Simulation summary

Within GGA-PBEsol, SrIn2P2 (space group R-3m, #166) is found to have a volume of 25.7 Å³ per atom. As measured, SrIn2P2 (P63/mmc) has a volume of 25.86 Å³/atom (90 K, diffraction).
CsRb3HFBr2 (space group Pm, #6) was studied in GGA-PBEsol, where its transverse speed of sound in a polycrystal equals 1.235 km/s and its elastic Debye temperature equals 128.2 K.
Within HSE, Pb2SeTe (space group C2/m) is found to have a mean distance from Te to its 6 nearest neighbours of 3.227 Å.
Within PBEsol+SOC, Ga2At3 (space group I41/amd, #141) (remark: doubtful) is found to have a density of states within about 0.2 eV of the Fermi level of 0.190 states/eV per atom.
Within LDA, 15R-ZnS (space group R3m, #160) ((0001) plane strained biaxially by +3%) is found to have a volume of 19.5 Å³ per atom. Experiment gives unstrained ZnS (15-layer polytype, R3m) a volume of 19.85 Å³/atom (diffraction).
BaCu2S2 (space group I41/amd, #141) (ε_biax = -3% in the (001) plane, all other strains zero) was studied in TASK, where its calculated smallest direct gap equals 2.377 eV. As measured, unstrained BaCu2S2 (α, Pnma) has a band gap of 2.3 eV.
Within r2SCAN+D3(BJ)-ATM, Hg5Se4Te (space group R3m, #160) (ε_[0001] = +1.2%, uniaxial) is found to have a volume of 30.4 Å³ per atom.
Within GGA-PBEsol, HfZrCoNi (space group Amm2, #38) ((001) plane strained biaxially by +1%) (remark: without LO-TO splitting) is found to have a highest zone-center phonon frequency of 221 cm⁻¹.
Within LDA, Ti3InN (space group Pm-3m) (+1% biaxial strain in the (001) plane) (remark: without LO-TO splitting) is found to have a highest zone-center phonon frequency of 648 cm⁻¹.
Within r²SCAN, TaAu (space group Cmme, #67) is found to have a formation energy of -0.11 eV per atom.
Within PET-MAD-S 1.6 (machine-learned potential), CaCP2 (space group R-3m) is found to have a formation energy of -0.15 eV per atom.
Within r²SCAN, GaPS2Se2 (space group P1) is found to have a density of 3.606 g/cm³, a mean distance to the nearest neighbour of 2.147 Å, a lattice constant a of 5.733 Å, a lattice constant b of 5.739 Å, a lattice constant c of 5.967 Å and a mean distance from the Ga site to its 4 nearest neighbours of 2.365 Å.
Ga5As4P (space group Imm2, #44) was studied in MACE-MPA-0 (machine-learned potential), where its volume equals 23.0 Å³ per atom.
Within r2SCAN+D3(BJ)-ATM, In4Al4P3As5 (space group Cm, #8) is found to have a formation energy of -0.50 eV per atom.
Sr5S4Se (space group C2/m, #12) was studied in r²SCAN, where its volume equals 28.2 Å³ per atom.
Within r²SCAN, zinc-blende AlN (shear strain of +3.38% between the [110] and [001] directions) is found to have a mean distance to the nearest neighbour of 1.878 Å, a shortest distance from N to its first shell of neighbours of 1.878 Å and a longest distance from N to its first shell of neighbours of 1.906 Å.
Within PET-MAD-S 1.6 (machine-learned potential), TiPt4Al (space group Cmmm, #65) ((001) plane strained biaxially by +1%) is found to have a lowest optical phonon at the zone centre (negative if imaginary) of 61.00 cm⁻¹.
Within GGA-PBEsol, AlSiCN (space group P3m1, #156) (at 2 GPa) (remark: without LO-TO splitting) is found to have a highest zone-center phonon frequency of 801 cm⁻¹.
Within r²SCAN, MoMn2Al (space group Fm-3m, #225) ((001) plane strained biaxially by -3%) (remark: doubtful; without LO-TO splitting) is found to have a highest zone-center phonon frequency of 329 cm⁻¹.
Within GGA-PBEsol, BaPBiO6 (space group P312, #149) is found to have a mean electron effective mass of 0.47 electron masses.
Within evGW0@r2SCAN, MgZn5CdSe7 (space group Cm, #8) is found to have a calculated smallest direct gap of 2.543 eV.
LaY2LuO6 (space group P3m1) was studied in WC, where its calculated smallest direct gap equals 4.065 eV.
AlB2-type CaSi2 (space group P6/mmm, #191) (at 5 GPa) was studied in HISS, where its density of states within about 0.2 eV of the Fermi level equals 0.402 states/eV per atom and its mean Fermi velocity equals 7.302 10⁵ m/s.
Within PET-MAD-S 1.6 (machine-learned potential), Zr2TiCu (space group P42/mmc, #131) (remark: without LO-TO splitting) is found to have a highest zone-center phonon frequency of 260 cm⁻¹.
Within GGA-PBEsol, TaIr2Ni (space group P4/mmm, #123) is found to have a bulk modulus of 313 GPa.
Within ωB97X, Th4N4BrCl3 (space group I4mm, #107) is found to have a calculated smallest direct gap of 8.798 eV.
Ga5PAs3Sb (space group R3m, #160) (ε_[11-20] = +2.25%, uniaxial) was studied in GGA-PBEsol, where its volume equals 23.5 Å³ per atom.
Within r²SCAN, K2CaI2Br2 (space group Cm) (remark: doubtful) is found to have a mean electron effective mass of 0.78 electron masses.
BaNi2Si2O7 (space group I4/mmm, #139) was studied in r²SCAN (remark: not the ground state), where its volume equals 9.9 Å³ per atom.
Ba4Mg2Sb3As (space group Cm, #8) was studied in LAK (remark: doubtful: it includes the strain energy of another functional's geometry), where its formation energy equals -1.04 eV per atom.
WPtRh (space group I4mm, #107) was studied in HSE, where its density of states within about 0.2 eV of the Fermi level equals 0.538 states/eV per atom and its mean Fermi velocity equals 6.629 10⁵ m/s.
Within GGA-PBEsol, Ba3SrCl8 (space group Pm-3m, #221) is found to have a hole mass (harmonic mean over directions) of 1.110 m_e, a shear modulus (Hill average) of 13.42 GPa, a Young's modulus (Hill average) of 35.65 GPa, a highest zone-centre vibration of the computed cell of 196.7 cm⁻¹, an energy of mixing from SrCl2 and BaCl2 in the Fm-3m structure of 4.812 meV/atom and a Poisson's ratio (Hill average) of 0.329.